Calculated properties

With GGA-PBE, we obtain for the (110) surface of MnNiAlSi (space group F-43m) (4.0 Å film) a surface energy of 1.2 J/m². Calculations on TiSn2SiO8 (space group P3m1) with WC yield a hole mass (harmonic mean over directions) of 3.078 m_e. With rev-vdW-DF2, we obtain for a neutral Ta vacancy (V_{Ta}) in hexagonal TaMoTe4 (space group No. 187) (supercell size: 24 atoms) a density of states within about 0.4 eV of the Fermi level of 0.312 states/eV per atom. Calculations on the (001) surface of Ca2VN3 (space group C2/c) (17.2 Å film) with PBE0 yield an ionization potential of 5.5 eV. With LAK, we obtain for hexagonal-diamond Ge(10-10) surface (space group No. 194) (13.8 Å film with H-terminated surfaces) an electron affinity of 3.4 eV. When PbF2 (phase not stated) is measured, the band gap is 5.8 eV (300 K). With r²SCAN, we obtain for alpha-PbF2 (space group Pnma) a calculated widest gap near the Fermi level of 4.737 eV and a calculated gap between filled and empty levels of 4.737 eV. Calculations on a Ga-for-Ge substitution (Ga_{Ge}) (site 2 of 3) in rhombohedral ordered Ge0.25Si0.75 (space group No. 146) (substituted fraction x = 1/6) with SCAN (remark: doubtful: it includes the strain energy of another functional's geometry) yield a substitution energy of 0.6 eV. Calculations on monoclinic Ge2BiSbTe5(010) surface (space group No. 8) (12.3 Å thin film) with RPBE (remark: doubtful: it includes the strain energy of another functional's geometry) yield a surface energy of 0.0 J/m². With GGA-PBEsol, we obtain for a N-for-O substitution (N_{O}) (site 1 of 4) in monoclinic ScTaO4 (space group No. 7) (12.5% N doping) (remark: doubtful: two programs disagree under PBEsol) a largest spin moment on one atom of 0.467 μB. Calculations on a neutral S vacancy (V_{S}) (site 3 of 3) in monoclinic MgCd5S3Se3 (space group No. 6) (supercell size: 24 atoms) with HSE06@PBE yield a calculated widest gap near the Fermi level of 1.942 eV and a calculated gap between filled and empty levels of 1.942 eV. With GGA-PBE, we obtain for orthorhombic Zr3Ru2WSi3 (space group No. 38) an energy of formation of -0.8 eV per atom. Calculations on a Ge-for-As substitution (Ge_{As}) in rhombohedral TlBPAs (space group No. 160) (25% Ge doping) with r²SCAN yield a density of states within about 0.4 eV of the Fermi level of 0.152 states/eV per atom. Calculations on tetragonal Ta2NbC2Si(110) surface (space group No. 107) (8.7 Å thin film) with r²SCAN+rVV10 yield a density of states within about 0.2 eV of the Fermi level of 0.335 states/eV per atom. In experiments on undoped MgO (rock-salt, Fm-3m), the band gap is 8.0 eV (approximate value). With GGA-PBEsol, we obtain for a Fe-for-Mg substitution (Fe_{Mg}) in tetragonal MgO (space group No. 136) (substituted fraction x = 1/16) a calculated widest gap near the Fermi level of 1.484 eV and a calculated gap between filled and empty levels of 0.000 eV. Calculations on an isolated sheet of monoclinic MoSeTe (space group No. 8) (1 ML) with PBE+D3(BJ) yield an energy of formation of -0.4 eV per atom. With GGA-PBE, we obtain for trigonal PtCrSb2(10-10) surface (space group No. 164) (3.6 Å thin film) (remark: doubtful: it includes the strain energy of another functional's geometry) a surface energy of 0.6 J/m². In the lab, PtSn4 (orthorhombic PtSn4, Ccce) shows a work function of 4.7 eV (film, (010) face, photoemission secondary electron cut-off). Calculations on orthorhombic PtSn4(001) surface (space group No. 68) (12.8 Å thin film) with GGA-PBE yield a work function of 4.3 eV. With DFT-LDA, we obtain for a neutral In vacancy in L12 Ag3In (space group Pm-3m) (32-atom cell) a mean outward shift of the defect site's first shell of neighbours of -0.055 Å and a largest shift of a host atom of 0.055 Å. Calculations on orthorhombic FeB(001) surface (space group No. 62) (7.9 Å thin film) with PET-OMat-S (machine-learned potential) yield a surface energy of 2.8 J/m². Calculations on the (100) surface of TiTaN (space group Cmmm) (10.5 Å film) with GGA-PBEsol yield a work function of 3.0 eV. Calculations on a sheet of ZrNBr (space group Pmmn) (1 layer) with r²SCAN+D3(BJ) yield an ionization potential of 6.7 eV. Calculations on a Bi-for-Te substitution (Bi_{Te}) (site 1 of 2) in monoclinic SnGe2SeTe2 (space group No. 8) (substituted fraction x = 1/8) with GGA-PBE (remark: doubtful: it includes the strain energy of another functional's geometry) yield a substitution energy of 1.0 eV. With r²SCAN, we obtain for a (100) thin film of LaMnAs (ca. 8 Å thick, in the ordered crystal's own setting) a density of states within about 0.2 eV of the Fermi level of 0.769 states/eV per atom, a spin polarisation near the Fermi level of -24.28 % and a largest spin moment on one atom of 2.636 μB. With r²SCAN, we obtain for the (10-10) surface of ZrTi2N3 (space group P-3m1) (10.6 Å film) a density of states within about 0.2 eV of the Fermi level of 0.451 states/eV per atom. Calculations on an In-for-Sn substitution (In_{Sn}) (next to 6 Ag and 3 Sc) in trigonal ScAgSn (space group No. 157) (substituted fraction x = 1/9) with r²SCAN yield a substitution energy of 0.2 eV. With r²SCAN, we obtain for a neutral Bi vacancy in rhombohedral BiFeO3 (space group R3c) (30-atom cell) a mean outward shift of the defect site's first shell of neighbours of 0.264 Å and a largest shift of a host atom of 0.348 Å. With r²SCAN+rVV10, we obtain for a neutral Sb vacancy in Ge2InSbTe5 (space group P3m1) (36-atom cell) (remark: doubtful) a density of states within about 0.4 eV of the Fermi level of 0.277 states/eV per atom. Calculations on a Zr-for-Nb substitution (Zr_{Nb}) in cubic Nb3Sn (16.7% Zr doping) with GGA-PBEsol (remark: doubtful: the average over energy may be far from the value at the Fermi level itself, and can even change the other way) yield a density of states within about 0.4 eV of the Fermi level of 1.214 states/eV per atom. With rev-vdW-DF2, we obtain for rock-salt TiN (space group No. 225) a density of states within about 0.2 eV of the Fermi level of 0.421 states/eV per atom and a mean Fermi velocity of 7.048 10⁵ m/s. In experiments on MoO3 (orthorhombic MoO3 type, Pnma), the formation enthalpy is -180.3 kcal/mol (298 K). Calculations on hexagonal MoO3 (space group No. 191) with GGA-PBE yield an energy of formation of -1.8 eV per atom. With GGA-PBE, we obtain for cubic Li2MgSi (space group No. 215) a calculated gap between filled and empty levels of 0.199 eV. Calculations on trigonal MgCd2Zn3O6 (space group No. 156) with DFT-LDA yield a calculated gap between filled and empty levels of 0.183 eV.